Q: What does PET-OMat-S (machine-learned potential) give for rhombohedral VHfCSi [R3m]?
A: The bulk modulus is 163 GPa.

Task: estimate the MACE-MPA-0 (machine-learned potential) result for rhombohedral ordered In0.5Al1.5O3 [R3].
Answer: bulk modulus 202 GPa

Task: estimate the SevenNet-l3i5+D3(BJ) (machine-learned potential) result for trigonal SnHfSSe3 [P3m1].
Answer: bulk modulus 37 GPa

Task: estimate the PBE result for cubic Hf3Ge [Pm-3n].
Answer: bulk modulus 113 GPa

Q: What does optB88-vdW give for cubic perovskite HfPbO3?
A: The bulk modulus is 172 GPa.
In experiments on HfPbO3 (orthorhombic perovskite, Pbam), the bulk modulus is 142 GPa.

Q: What does PBEsol+D3(BJ) give for rhombohedral CsGeBr3 [R3m] (remark: doubtful: this method may have relaxed the cell to another structure than the given one)?
A: The bulk modulus is 30 GPa.

Task: estimate the optB88-vdW result for wurtzite CdS.
Answer: bulk modulus 58 GPa
In the lab, it shows a bulk modulus of 61.5 GPa.

Task: estimate the PET-MAD-S 1.6 (machine-learned potential) result for trigonal Al5InAs2Sb4 [P3m1].
Answer: bulk modulus 54 GPa

Q: What does PBE+D3 give for monoclinic Sn2GeSb [Cm]?
A: The bulk modulus is 52 GPa.

Task: estimate the MACE-MPA-0+D3(BJ) (machine-learned potential) result for CdZn3Te4 [P-43m].
Answer: bulk modulus 49 GPa

Task: estimate the PBEsol result for rhombohedral ZnBaC2O6 [R-3m].
Answer: bulk modulus 85 GPa

Q: What does Stillinger-Weber (force field) give for CdHgSTe [R3m]?
A: The bulk modulus is 51 GPa.

Task: estimate the PET-OMat-S+D3(BJ) (machine-learned potential) result for In4Se3S [P-6m2].
Answer: bulk modulus 28 GPa

Task: estimate the GFN1-xTB (tight binding) result for monoclinic Zr3SnS2Se6 [Pm] (remark: doubtful: it relaxed to a cell whose proportions differ from the given one's by over 8%).
Answer: bulk modulus 43 GPa

Q: What does PET-MAD-S 1.6 (machine-learned potential) give for monoclinic WTa3C4 [C2/c]?
A: The bulk modulus is 279 GPa.

Q: What does PBEsol give for cubic SnMg2?
A: The bulk modulus is 44 GPa.
Experimentally, SnMg2 (Fm-3m) has a bulk modulus of 41.3 GPa (single crystal, from measured single-crystal elastic constants).